DFT results

| Crystal | Symmetry | Case | Theory | Remark | Result | measured |
|---|---|---|---|---|---|---|
| hexagonal tungstic oxide | P6/mmm, no. 191 | - | r2SCAN+rVV10 | - | theoretical max. energy gap near EF 0.969 eV; theoretical energy of the lowest unoccupied state relative to the highest occupied state 0.969 eV | WO3 (hexagonal, P6/mmm): band gap = 2.74 eV (nanostructure, UV-vis diffuse reflectance) |
| β-tin silicon(0 0 1) surface | - | 8.6 Å film | DFT (LDA) | - | WF 4.88 eV | Si (Fd-3m): work function = 4.82 eV (single crystal, (001) face, clean 2x1 reconstructed surface, UPS) |
| Hg₂Cd₂TeSe₃ | P3m1, no. 156 | - | MACE-MPA-0 (machine-learned potential) | - | bulk elastic modulus 37 GPa | - |
| Mo3GeSi5 | Fmm2 | Al substituting for Si (next to 3 Ge, 5 Mo and 2 Si), 1 in 15 | DFT-r2SCAN | - | energy of substitution 0.04 eV | - |
| In₂SiS | R3m, no. 160 | - | r2SCAN+rVV10 | doubtful: it includes the strain energy of another functional's geometry | enthalpy of formation -0.19 eV per atom | - |
| ordered Sc₀.₅Al₀.₅N | P4̄m2, no. 115 | - | DFT-r2SCAN | - | theoretical max. energy gap near EF 2.612 eV; theoretical energy of the lowest unoccupied state relative to the highest occupied state 2.612 eV | - |
| AlGa₂InP₄(0 1 0) surface | Cm, no. 8 | 7.8 Å film | DFT-r2SCAN | - | VBM depth below vacuum 5.77 eV | - |
| orthorhombic KCNS | - | substitutional Ca on the K site (Ca_{K}), 12.5% Ca | DFT-PBEsol | - | theoretical max. energy gap near EF 3.391 eV; theoretical energy of the lowest unoccupied state relative to the highest occupied state 0.000 eV | - |
| TiHfPbSrO₆ | Pmmm, no. 47 | - | SevenNet-l3i5 (machine-learned potential) | - | enthalpy of formation -2.83 eV per atom | - |
| SnSi₂Ge₃(112̄0) surface | P3m1, no. 156 | 6.1 Å film, hydrogen-capped | DFT-PBEsol | - | electron affinity (EA) 3.28 eV | - |
| Pb₆Se₂STe₃ | Cm, no. 8 | - | PET-MAD-S 1.6 (machine-learned potential) | - | V/N 31.8 Å3/atom | - |
| Al₄CuCdO₈ | F4̄3m, no. 216 | - | DFT (LDA) | doubtful: it includes the strain energy of another functional's geometry | CuAl₂O₄–CdAl₂O₄ mixing energy (I41/amd endmembers as reference) 21.48 meV atom⁻¹ | - |
| LiBi | P4/mmm | Zn substituting for Li, 6.25% Zn | vdW-DF-C09 | doubtful: differences from other cells or methods may come from unequal k-meshes, smearings or other settings | density of electronic states g(E) within roughly 0.4 eV on either side of the Fermi level 0.337 states/eV per atom | - |
| ordered Na₀.₂₅Li₀.₇₅F | Pm3̄m, no. 221 | - | DFT-PBE | - | ω_max(Γ) of the simulation cell 446.0 1/cm; LiF–NaF mixing energy (Fm3̄m endmembers as reference) 69.57 meV atom⁻¹ | - |
| marcasite ruthenium diphosphide(1 1 0) surface | - | 7.7 Å film | DFT-PBEsol | - | mean nearest-neighbour (NN) spacing 2.316 Å; z_max − z_min of the slab's atomic positions 6.385 Å; separation of the closest pair of atoms 2.191 Å | - |
| Li2Au5 | C2/m | (100) surface, 9.4 Å film | DFT-PBEsol | doubtful | density of electronic states g(E) within roughly 0.2 eV on either side of the Fermi level 0.266 states/eV per atom | - |
| SnPbSe₂ | P4/nmm, no. 129 | - | PET-OMat-S (machine-learned potential) | - | V/N 28.9 Å3/atom | - |
| ordered Hf₀.₅Zr₀.₅S₂ | C2/m, no. 12 | 2D sheet, 2 layers | HSE06@PBE | - | theoretical bandgap energy 1.98 eV | - |
| wurtzite aluminium phosphide(101̄0) surface | - | 16.7 Å film | MS2 | - | VBM depth below vacuum 5.92 eV | - |
| LiBiSb₇InTe₁₄ | Pm, no. 6 | - | PBE+D3(BJ) | - | enthalpy of formation -0.21 eV per atom | - |
| PtNi(101̄0) surface | R3̄m, no. 166 | 6.2 Å film | DFT-PBEsol | - | density of electronic states g(E) within roughly 0.2 eV on either side of the Fermi level 1.639 states/eV per atom; spin polarization ratio near the Fermi energy -55.89 %; maximum spin magnetic moment on a single atom 0.869 μ_B | - |
| PtRbCsI₆ | F4̄3m, no. 216 | - | DFT-r2SCAN | - | GH 5.83 GPa; E_Hill 14.89 GPa; Rb₂PtI₆–Cs₂PtI₆ mixing energy (Fm3̄m endmembers as reference) 0.934 meV atom⁻¹; polycrystalline Poisson's ratio ν (Hill average) 0.277; longitudinal sound velocity vl (polycrystalline) 1.913 km s⁻¹; polycrystalline transverse sound velocity 1.062 km s⁻¹ | - |
| AlZrHf₂ | Pmm2, no. 25 | - | r2SCAN+rVV10 | doubtful: it includes the strain energy of another functional's geometry | HfZr–HfAl mixing energy (P6̄m2 endmembers as reference) -55.41 meV atom⁻¹ | - |
| ordered Sb₂Se₀.₅Te₂.₅ | C2/m, no. 12 | 2D sheet, 1 layer | PBEsol+D3 | - | electron affinity (EA) 4.43 eV | - |
| HfSn2 | P6222 | (0001) surface, 5.1 Å film | DFT-PBE | doubtful: it includes the strain energy of another functional's geometry | surface formation energy 1.04 J/m2 | - |
| NiFeSb | R3m | Co substituting for Ni, 1 in 8 | r2SCAN+rVV10 | doubtful: the moment doesn't fit the electron count, so bands are partly filled on this k-mesh | total spin magnetic moment of the cell 0.710 μ_B; maximum spin magnetic moment on a single atom 3.304 μ_B | - |
| SnInAu(112̄0) surface | R3̄m, no. 166 | 4.7 Å film | DFT-PBEsol | doubtful | density of electronic states g(E) within roughly 0.2 eV on either side of the Fermi level 0.505 states/eV per atom | - |
| ordered Si₀.₅Ge₀.₅(0 1 0) surface | Pmm2, no. 25 | 13.9 Å film, hydrogen-capped | DFT-PBE | - | electron affinity (EA) 3.55 eV | - |
| Ti₈C₅ | R3̄m, no. 166 | neutral Ti vacancy defect (v_{Ti}) (3-fold site), 26-atom cell, Ti-rich | DFT-PBEsol | - | ΔEf 4.89 eV | - |
| Si₄CGe₃ | R3m, no. 160 | neutral Si vacancy defect (v_{Si}) (site 1 of 4), 32-atom cell | DFT-r2SCAN | - | density of electronic states g(E) within roughly 0.4 eV on either side of the Fermi level 0.189 states/eV per atom | - |
| ZnCdGeSiO6 | Pc | - | MACE-MPA-0 (machine-learned potential) | - | bulk elastic modulus 206 GPa | - |
| bcc indium(0 0 1) surface | - | 11.2 Å film | DFT-r2SCAN | - | mean nearest-neighbour (NN) spacing 3.200 Å; z_max − z_min of the slab's atomic positions 9.030 Å; separation of the closest pair of atoms 3.199 Å | - |